First-principles data

BaLi2S2 (P-3m1, no. 164) | r2SCAN+D3(BJ) | volume: 22 Å³/atom
InAuNiSn (P3m1), +1.5% biaxial strain in the (11-20) plane | OFR2 | volume: 19 Å³/atom
CrS (P63/mmc, no. 194) | r2SCAN (remark: not the ground state) | volume: 17 Å³/atom; vs lab value: volume 14.81 Å³/atom (diffraction)
AlAs4BGaIn (Pm, no. 6), at a pressure of 1.5 GPa | PBEsol | volume: 21 Å³/atom
CdS4Zn3 (R3m, no. 160), at a pressure of 3 GPa | Stillinger-Weber (force field) | volume: 20 Å³/atom
IrBr3 (C2/m) | rVV10 | volume: 27 Å³/atom; vs lab value: volume 25.96 Å³/atom (diffraction)
ClFNa (I4/mmm, no. 139) | SevenNet-0 (machine-learned potential) | volume: 19 Å³/atom
CaO8SnSrTi2 (Cm, no. 8) | HSE06 | volume: 13 Å³/atom
Li2O3Sn (C2/c, no. 15) | r2SCAN | volume: 12 Å³/atom
Zn6S5Se (Pmm2) | Stillinger-Weber (force field) | volume: 20 Å³/atom
La3Sn2Zn2 (Immm, no. 71) | AM05 | volume: 28 Å³/atom
Hf4InGeN2 (P-6m2) | HSEsol | volume: 16 Å³/atom
CuAu-type CuGaS2 | HSE06 | volume: 19 Å³/atom; vs lab value: CuGaS2 (I-42d): volume 18.72 Å³/atom (diffraction)
GaZr3 (Pm-3n, no. 223) | PBEsol | volume: 20 Å³/atom
Mo2NiPt3 (P-6m2, no. 187) | LDA | volume: 14 Å³/atom
CuFSeSr (P4/nmm, no. 129), uniaxial strain ∥ [110]: -1% | PET-OMAD-S (machine-learned potential) | volume: 18 Å³/atom; vs lab value: unstrained CuFSeSr (P4/nmm): volume 18.25 Å³/atom (diffraction)
wurtzite BN, -1% biaxial strain parallel to (11-20) | r2SCAN+D3(BJ) | volume: 6 Å³/atom; vs lab value: unstrained BN (F-43m): volume 5.91 Å³/atom (diffraction)
Ti3Ga (Pm-3n) | SG4 | volume: 16 Å³/atom; vs lab value: Ti3Ga (P63/mmc): volume 16.54 Å³/atom (diffraction)
ilmenite-type GeMgO3 (R-3, no. 148) | HSE06 | volume: 10 Å³/atom; vs lab value: volume 9.67 Å³/atom (diffraction)
PdTi4 (I4/mmm, no. 139) | OFR2 | volume: 16 Å³/atom
Ga3PSb2 (P3m1, no. 156) | GAM | volume: 28 Å³/atom
Co2Ir2Sb4Se3Te (P1, no. 1) | SOGGA | volume: 19 Å³/atom
Ag2CuW (Pmmm, no. 47) | HSE06 | volume: 16 Å³/atom
B19 MoRh | r2SCAN | volume: 15 Å³/atom
tetragonal scheelite BiVO4 (I41/a), -1% biaxial strain in the (001) plane | PBEsol | volume: 12 Å³/atom; vs lab value: unstrained BiVO4 (Pbcn): volume 13.51 Å³/atom (diffraction)
Fe2InNb (Fm-3m, no. 225), +1% biaxial strain parallel to (110) | PBEsol | volume: 14 Å³/atom
Au4Ti (I4/m, no. 87) | PBEsol | volume: 17 Å³/atom
Cu2I4Zn (P-42m, no. 111) | MS-B86bl | volume: 32 Å³/atom
W3Ta8Mo (Immm), at 4 GPa | r2SCAN+SOC | volume: 17 Å³/atom
Br2S2Zr (C2/m, no. 12), +1% biaxial strain parallel to (001) | r2SCAN+D3(BJ)-ATM | volume: 27 Å³/atom
S2Sc2Te (Immm, no. 71), +1.5% biaxial strain parallel to (100) | r2SCAN | volume: 26 Å³/atom
AsCsZn (C2/m, no. 12), at a pressure of 4 GPa | PBEsol | volume: 27 Å³/atom